Computed values

* Lu3V8SiO24 (P1, no. 1): HSE06 calculated min. direct gap 2.42 eV, ρ 5.42 g cm⁻³, energy above the convex hull of competing phases 122 meV atom⁻¹
* ZnTiV2O8 (C2/m, no. 12): HSE06 calculated min. direct gap 3.79 eV, ρ 3.87 g cm⁻³, energy above the convex hull of competing phases 43 meV atom⁻¹
* CdAl2Te4 (Pc, no. 7): HSE06 calculated min. direct gap 2.55 eV
* BeWO4N4 (Cm, no. 8): r²SCAN+rVV10 calculated min. direct gap 5.15 eV
* ordered Hf0.5Zr0.5O2 (P21, no. 4): HSE06 calculated min. direct gap 5.84 eV, calculated SOC-corrected band gap 5.68 eV
* Cd23PtSe24 (P-1, no. 2): HSE06 calculated min. direct gap 1.12 eV, ρ 6.56 g cm⁻³, energy above the convex hull of competing phases 147 meV atom⁻¹
* actinium oxide (Ia-3, no. 206): HSE06 calculated min. direct gap 4.10 eV
* CaLu2O4 (Pnma, no. 62): HSE06 calculated min. direct gap 5.35 eV, calculated SOC-corrected band gap 5.32 eV
* Mg3HfTa6O20 (P2/c, no. 13): HSE06 calculated min. direct gap 5.94 eV, ρ 8.03 g cm⁻³, energy above the convex hull of competing phases 3 meV atom⁻¹
* Ag16RhB15O32 (P1, no. 1): r²SCANh calculated min. direct gap 1.55 eV, ρ 4.53 g cm⁻³
* NaInSnO4 (Pmc21, no. 26): HSE06 calculated min. direct gap 3.36 eV
* Si4B2O11 (C2/m, no. 12): HSE06 calculated min. direct gap 7.43 eV
* BeV2O6 (P-1, no. 2): r²SCANh calculated min. direct gap 4.14 eV, ρ 2.55 g cm⁻³, energy above the convex hull of competing phases 20 meV atom⁻¹
* Ba2(SO4)2·H2O (P31): HSEsol calculated min. direct gap 7.48 eV, ρ 3.81 g cm⁻³, energy above the convex hull of competing phases 36 meV atom⁻¹
* ordered W0.5Mo0.5S2 (Amm2, no. 38): HSE06 calculated min. direct gap 1.47 eV, calculated SOC-corrected band gap 1.45 eV [experimental value: W0.5Mo0.5S2 (alloy, P63/mmc): smallest direct gap 1.86 eV (300 K, A exciton transition energy, exciton binding not added); W0.5Mo0.5S2 (alloy, P63/mmc): band gap 1.4 eV (photoluminescence at ambient conditions)]
* KY3S5 (Cmcm, no. 63): HSE06 calculated min. direct gap 1.83 eV, calculated SOC-corrected band gap 1.83 eV
* Ba3Si2Te2 (P2/c): HSE06 calculated min. direct gap 1.56 eV, calculated SOC-corrected band gap 1.52 eV
* Ag3VSe4 (P-43m, no. 215): HSE06 calculated min. direct gap 1.81 eV, calculated SOC-corrected band gap 1.54 eV
* Ca4PdSe3 (R-3m, no. 166): HSE06 calculated min. direct gap 1.02 eV, calculated SOC-corrected band gap 0.85 eV
* PbLa2TeO8 (P-1, no. 2): HSE06 calculated min. direct gap 2.91 eV
* NaGaTe2 (I-42d): HSE06 calculated min. direct gap 2.30 eV, calculated SOC-corrected band gap 2.11 eV
* LiLa2YTa2O8F4 (P2/c, no. 13): HSE06 calculated min. direct gap 6.08 eV
* Bi2Sc2In2S9 (P21/m, no. 11): HSE06 calculated min. direct gap 2.63 eV, calculated SOC-corrected band gap 2.12 eV
* InAlS3 (Cc): HSE06 calculated min. direct gap 2.82 eV, ρ 3.16 g cm⁻³, energy above the convex hull of competing phases 35 meV atom⁻¹
* CuMgInTe3 (Cm): HSE06 calculated min. direct gap 1.42 eV, calculated SOC-corrected band gap 1.23 eV
* TlCuO2 (Cmcm, no. 63): HSE06 calculated min. direct gap 1.73 eV, calculated SOC-corrected band gap 1.23 eV
* KAlTaO3F3 (Ima2): HSE06 calculated min. direct gap 6.56 eV
* Rb4NaSnWO3F9 (R3m): HSE06 calculated min. direct gap 5.07 eV, calculated SOC-corrected band gap 5.07 eV
* Mg2Be6Te3Se5 (P1, no. 1): HSE06 calculated min. direct gap 3.49 eV
* GaSnSbO6 (Cmmm, no. 65): HSE06 calculated min. direct gap 2.99 eV
* NaBaMnAlS4 (I-4): HSE06 calculated min. direct gap 3.40 eV, calculated SOC-corrected band gap 3.40 eV, ρ 3.20 g cm⁻³, energy above the convex hull of competing phases 22 meV atom⁻¹
* MgGa2SiN4 (Pmn21, no. 31): HSE06 calculated min. direct gap 4.58 eV